When Ag2GeS3 (P21/c, monoclinic) is calculated with DFT-HSE06, the calculated band gap is 2.02 eV. In experiments on Ag2GeS3 (Cmc21), the band gap is 1.98 eV (optical absorption edge).
When Rb3HPo (Pm-3m, cubic) is calculated with r2SCAN+rVV10, the calculated band gap is 2.68 eV.
When Ba2Pd4Si3 (Cmce) is calculated with DFT-HSE06, the calculated band gap is 0.00 eV.
We ran DFT-HSE06 on CaY6Se8 (Fm-3m) and found that its calculated band gap is 0.00 eV.
When PbZnBP2O9 (P-1) is calculated with DFT-HSE06, the calculated band gap is 2.62 eV.
We ran DFT-r2SCAN on Sr2MgSbO6 (Fm-3m) and found that its calculated band gap is 0.00 eV.
When Cs2PbI2Br2 (I4/mmm, tetragonal) is calculated with DFT-HSE06, the calculated band gap is 2.67 eV.
We ran DFT-HSE06 on LiDySe2 (R-3m) (remark: 4f levels left out) and found that its calculated band gap is 2.35 eV.
We ran DFT-HSE06 on La2MnCdAs2O2 (P-4m2, tetragonal) and found that its calculated band gap is 1.84 eV.
When CaMgF4 (C2/c) is calculated with DFT-HSE06, the calculated band gap is 9.29 eV.
We ran DFT-HSE06 on (H3O)2SiF6·2H2O (P21/c, monoclinic) and found that its calculated band gap is 8.78 eV.
When Mn2(SO3)(OH)2 (Pnma) is calculated with DFT-HSE06, the calculated band gap is 5.06 eV.